Simulation summary

## hexagonal CrH
r2SCANh results
elastic constant C33: 175 GPa
elastic constant C44: 78.0 GPa
elastic constant C66: 84.1 GPa

## CsCl-type AgLa
vdW-DF-cx results
volume: 26.5 Å³ per atom
experiment: volume 26.58 Å³/atom (diffraction)

## stephanite (Ag₅S₄Sb)
r2SCAN0 results
formation energy: -0.26 eV per atom

## cubic CaCl₃Cs
LAK results
lattice constant a: 5.397 Å
experiment: a = 5.399 Å (cubic perovskite, 260 K, neutron powder diffraction)